Simulation summary

According to DFT-PBE, CaGeN2 (R-3m, no. 166) has a density of 5.06 g/cm³, an energy above competing phases of 286 meV/atom and a cohesive energy of 4.37 eV/atom.
According to G0W0@r2SCAN, AlPSeZn (Pmc21, no. 26) (start: r²SCAN) has a least direct gap by G0W0 from r2SCAN of 3.63 eV and an excess of the least direct gap over the band gap by G0W0 from r2SCAN of 0.11 eV.
At the DFT-r2SCAN level, CFe8Mn2 (Pmma, no. 51) shows a density of 7.42 g/cm³, a cohesive energy of 4.63 eV/atom and a states at Fermi level of 0.693 per eV per atom.
According to r2SCAN+U, CdNiF4 (P-421m) has a net moment of 0.0 μB per atom.
According to DFT-r2SCAN, FeRe2O8 (P-3m1) has an energy of formation of -1.7 eV per atom.
According to DFT-PBE, Bi2Pd (Pnnm, no. 58) (compare: structure) has a volume in PBE of 27.44 Å³ per atom and a formation energy in PBE of -0.203 eV per atom. As measured, Bi2Pd (I4/mmm) has a volume of 24.46 Å³/atom (diffraction).
According to DFT-PBE, LaNi2Sn2 (P4/nmm) has an energy of formation of -0.6 eV per atom.
According to DFT-r2SCAN, Cu3BSe3 (R3) has a volume of 19 Å³ per atom.
At the DFT-r2SCAN level, RbTaS3 (Cmc21) shows a volume of 29 Å³ per atom.
At the DFT-r2SCAN level, Cu2MgO4Ti (C2/c, no. 15) shows an energy of formation of -2.2 eV per atom.
According to DFT-r2SCAN, ferroelectric perovskite CdO3Ti (Pna21, no. 33) has a shear modulus of 81 GPa and a Young's modulus of 209 GPa. In experiments on CdO3Ti (perovskite, Pnma), the shear modulus is 98 GPa (isotropic aggregate).
At the DFT-r2SCAN level, Ti4Ta7C7F2 (P3m1) shows a volume of 12 Å³ per atom.